At the SCAN level, a (111)-oriented surface of face-centered cubic rhodium (8.7 Å film) shows a density of states at the Fermi level of 1.310 states/eV per atom.
According to r²SCAN+rVV10, a 2D form of tungstenite (tungsten disulfide) (No. 194) (1 layer) has a theoretical smallest direct gap of 2.017 eV. Measurements on bulk WS2 (P63/mmc) find a smallest direct gap of 1.97 eV (spectroscopic ellipsometry).
At the DFT-LDA level, the (11-20) surface of MgCdSe2 (P3m1) (6.5 Å film) shows a theoretical band gap of 2.05 eV.
At the DFT (PBE) level, a (001) thin film of indium (about 13 Å thick, with Mo for the outermost In) shows a spin polarisation near the Fermi level of -21.58 % and a largest spin moment on one atom of 1.351 μB.